{"formula": "Ge2 N2 O1", "sg": "Imm2", "case": "(100) in-plane biaxial strain of +2%", "xc": "GGA-PBEsol", "static dielectric constant": 8}
{"formula": "La3 Nb1 O7", "sg": "Pnma", "case": "(100) in-plane biaxial strain of +1.2%", "xc": "GGA-PBEsol", "static dielectric constant": 32}
{"formula": "O6 Pb1 Sr2 Ti1", "sg": "R-3", "xc": "r²SCAN", "static dielectric constant": 53}
{"formula": "ordered In0.25Al0.75P", "sg": "Amm2", "case": "under biaxial strain of +2% in the (100) plane, other dimensions fixed", "xc": "GGA-PBEsol", "static dielectric constant": 12}
{"formula": "Li3CuI4", "sg": "Amm2", "xc": "GGA-PBEsol", "static dielectric constant": 5}
{"formula": "UO3", "sg": "P212121", "xc": "r²SCAN", "static dielectric constant": 24}
{"formula": "lithium hexafluorostannate", "sg": "P321", "xc": "r²SCAN", "static dielectric constant": 7}
{"formula": "quartz (silica)", "sg": "P3121", "xc": "GGA-PBEsol", "static dielectric constant": 5, "experiment": "static permittivity = 4.5 (quartz, approximate)"}
{"formula": "I1 Sb1 Sr2", "sg": "R-3m", "xc": "GGA-PBEsol", "remark": "doubtful", "static dielectric constant": 13}
{"formula": "As2 Cu3 K2 Rb1", "sg": "R-3m", "xc": "GGA-PBEsol", "remark": "doubtful", "static dielectric constant": 12}
{"formula": "magnesium sulfide", "sg": "P63mc", "xc": "GGA-PBEsol", "static dielectric constant": 7, "experiment": "MgS (rock salt, Fm-3m): static permittivity = 11"}
{"formula": "ScInO3", "sg": "R-3", "xc": "GGA-PBEsol", "static dielectric constant": 14}
{"formula": "Ag1 C1 N1 O1", "sg": "R3m", "xc": "GGA-PBEsol", "static dielectric constant": 7}
{"formula": "In1 P1 S3 Se1", "sg": "P1", "xc": "GGA-PBEsol", "static dielectric constant": 10}
{"formula": "InAlO3", "sg": "R3c", "case": "-1% biaxial strain in the (0001) plane", "xc": "GGA-PBEsol", "static dielectric constant": 13}
{"formula": "lanthanum oxyorthosilicate", "sg": "C2/c", "xc": "r²SCAN", "static dielectric constant": 13}
{"formula": "argutite (germanium dioxide)", "case": "uniaxially strained by -0.5% along [100]", "xc": "GGA-PBEsol", "static dielectric constant": 14, "experiment": "unstrained GeO2 (P42/mnm): static permittivity = 14.5 (single crystal, in the basal plane, infrared reflectance)"}
{"formula": "rubidium hydrogen selenide", "sg": "P21/m", "xc": "GGA-PBEsol", "static dielectric constant": 6}
{"formula": "Al2 Ba1 O8 Zr2", "sg": "P-3", "xc": "GGA-PBEsol", "static dielectric constant": 8}
{"formula": "yttrium oxytelluride", "sg": "I4/mmm", "case": "(110) in-plane biaxial strain of +2%", "xc": "GGA-PBEsol", "static dielectric constant": 27}
{"formula": "ZnInPS", "sg": "R3m", "xc": "N12", "remark": "doubtful", "static dielectric constant": 11}
{"formula": "Ca1 I2 O6", "sg": "C2/c", "xc": "GGA-PBEsol", "static dielectric constant": 20}
{"formula": "As1 B5 P2 Sb2", "sg": "P1", "case": "P1 atomic arrangement with 56% mixed pairs", "xc": "GGA-PBEsol", "static dielectric constant": 11}
{"formula": "Ge2 N4 Si1", "sg": "Fd-3m", "xc": "GGA-PBEsol", "static dielectric constant": 16}
{"formula": "Cl6 Li1 Na1 Pb2", "sg": "R3", "xc": "GGA-PBEsol", "static dielectric constant": 15}
{"formula": "As1 Ca1 In1 S1", "sg": "R3m", "xc": "GGA-PBEsol", "remark": "doubtful", "static dielectric constant": 13}
{"formula": "ScInAl2N4", "sg": "P3m1", "case": "-1% uniaxial strain along [0001]", "xc": "GGA-PBEsol", "static dielectric constant": 11}
{"formula": "Br2 C1 O1 S1", "sg": "P21/c", "xc": "r2SCAN+D3(BJ)", "static dielectric constant": 4}
{"formula": "Be1 Cd1 Se1 Te1", "sg": "P3m1", "xc": "GGA-PBEsol", "remark": "doubtful", "static dielectric constant": 10}
{"formula": "Ag2 F8 U1", "sg": "I4/mmm", "xc": "GGA-PBEsol", "remark": "doubtful", "static dielectric constant": 9}
{"formula": "LiZrRhGe", "sg": "F-43m", "xc": "LDA", "static dielectric constant": 28}
{"formula": "CuAl3As2S2", "sg": "P-4m2", "xc": "GGA-PBEsol", "remark": "doubtful", "static dielectric constant": 11}